Simulation summary

PET-OMat-S (machine-learned potential) predicts that PtNi2GeSi2 [Pm] has a volume of 13.3 Å³ per atom.
PBE gives RuCo3Si8 [No. 65] (pressure: 10 GPa) a volume of 12.7 Å³ per atom.
SevenNet-0 (machine-learned potential) gives In2GaAlN4 [Ama2] a volume of 13.5 Å³ per atom.
PBE gives InAuO [No. 67] a volume of 21.5 Å³ per atom.
PET-OMat-S (machine-learned potential) predicts that In2GaAsSb2 [No. 156] (uniaxial [1-100] strain of -1%) has a volume of 31.9 Å³ per atom.
PET-OMat-S (machine-learned potential) predicts that ordered KTa0.5Nb0.5O3 [No. 123] has a volume of 13.2 Å³ per atom.
MACE-MPA-0 (machine-learned potential) gives CsNiP3O9 [No. 146] a volume of 16.6 Å³ per atom.
RPBE predicts that tantalum carbide [No. 194] has a volume of 13.3 Å³ per atom. In the lab, TaC (Fm-3m) shows a volume of 11.04 Å³/atom (diffraction).